Compound  Symmetry  System  Theory  Remark  Result  experiment
GaScY6N8  P2/m, #10  -  PW91  doubtful: it includes the strain energy of another functional's geometry  energy of formation -1.5 eV per atom  -
ZnMgTe2  P3m1, #156  -  HSE06@PBE  -  calculated band gap 2.3 eV  -
Ti2IrPtSi4  Pm  +3% biaxial strain in the (100) plane  SCAN  -  density of states within about 0.2 eV of the Fermi level 0.500 states/eV per atom; energy relative to the unstrained cell 21.74 meV/atom; mean in-plane stress, positive in tension 8.299 GPa  -
Ru2LaGe2  I4/mmm, #139  keeping the LaMn2Ge2 lattice  TPSS  -  density of states within about 0.2 eV of the Fermi level 0.717 states/eV per atom  -
B2Al2N3P  Pm, #6  -  GGA-PBEsol  -  bulk modulus 203 GPa  -
bridgmanite (MgSiO3)  Pnma  -0.75% uniaxial strain along [100]  PET-MAD-S 1.6 (machine-learned potential)  -  volume 8 Å³ per atom  unstrained MgSiO3 (Pnma): volume 8.13 Å³/atom (diffraction)
TaSnTiSe6  -  free-standing 2D crystal  r2SCAN meta-GGA  doubtful  work function 5.6 eV  -
Ga2Al3As4Sb  R3m  -  PBE+D3(BJ)  -  energy of formation -0.3 eV per atom  -
fluorite-type lead(II) fluoride  -  -  BLYP  -  volume 19 Å³ per atom  volume 17.38 Å³/atom (diffraction)
Si  I-43m  -  GLLB-SC  -  hole mass (harmonic mean over directions) 0.434 m_e  Si (Fd-3m): hole mass 0.49 m_e (300 K)
MnAu4O4  I-42m, #121  ε_[001] = +1.5%, uniaxial  MACE-MPA-0 (machine-learned potential)  -  volume 16 Å³ per atom  -
Mo2WNb2  R-3m, #166  -  r2SCAN meta-GGA  -  lattice constant a 4.541 Å; lattice constant c 13.91 Å; density 11.26 g/cm³; mean distance to the nearest neighbour 2.752 Å; shortest distance from Mo to its first shell of neighbours 2.739 Å; longest distance from Mo to its first shell of neighbours 2.805 Å  -
LiNbO3  Pna21  +2.4% biaxial strain in the (001) plane, other dimensions held  GGA-PBEsol  -  mean distance to the nearest neighbour 1.924 Å; shortest distance from Li to its first shell of neighbours 2.017 Å; longest distance from Li to its first shell of neighbours 2.705 Å  -
gamma-tin(II) fluoride  P4_12_12, #92  ε_[001] = +3%, uniaxial  GGA-PBEsol  -  hole mass (harmonic mean over directions) 1.732 m_e; energy relative to the unstrained cell 0.901 meV/atom; uniaxial stress, positive in tension 0.823 GPa  -
MoWSe4  P-6m2  -  PBE+D3(BJ)  -  volume 20 Å³ per atom  -
Sc2GaBi3  P-6m2  -2.25% biaxial strain in the (11-20) plane  GGA-PBEsol  -  density of states within about 0.2 eV of the Fermi level 0.579 states/eV per atom  -